compound	symmetry	system	measured	functional	remark	result
lead iron tantalate	P4/mmm	+5.4% [110]/[001] shear strain	-	DFT (PBEsol)	not the ground state	mean distance to the nearest neighbour 2.105 Å; shortest distance from Fe to its first shell of neighbours 1.974 Å; longest distance from Fe to its first shell of neighbours 2.047 Å
NbTiN2	P3m1	-	-	DFT (PBEsol)	-	density 5.685 g/cm³; mean distance to the nearest neighbour 1.960 Å; lattice constant a 3.168 Å; lattice constant c 5.671 Å; mean distance from the Ti site to its 4 nearest neighbours 1.958 Å
indium(I) bromide	Cmcm	uniaxial strain ∥ [100]: -2%	unstrained InBr (Cmcm): smallest direct gap = 2.33 eV (2 K, polarised reflection)	DFT (LDA)	-	calculated smallest direct gap 0.968 eV
ScMg	Pm-3m	same cell size and shape as ScAg	-	DFT (LDA)	-	density of states within about 0.2 eV of the Fermi level 1.171 states/eV per atom; mean Fermi velocity 2.989 10⁵ m/s
GeSi11	Pmm2	+3% uniaxial strain along [010]	-	Tersoff (force field)	-	lowest optical phonon at the zone centre (negative if imaginary) 99.11 cm⁻¹
K5AgSe3	P-62m	-	-	PET-OMat-S (machine-learned potential)	-	lowest optical phonon at the zone centre (negative if imaginary) 25.26 cm⁻¹
indium bismuthide	F-43m	-	-	PW91	doubtful	density of states within about 0.2 eV of the Fermi level 0.116 states/eV per atom
HfP2S6	Fdd2	+1% equibiaxial strain in (001)	-	HSE06@PBE	-	calculated band gap 3.44 eV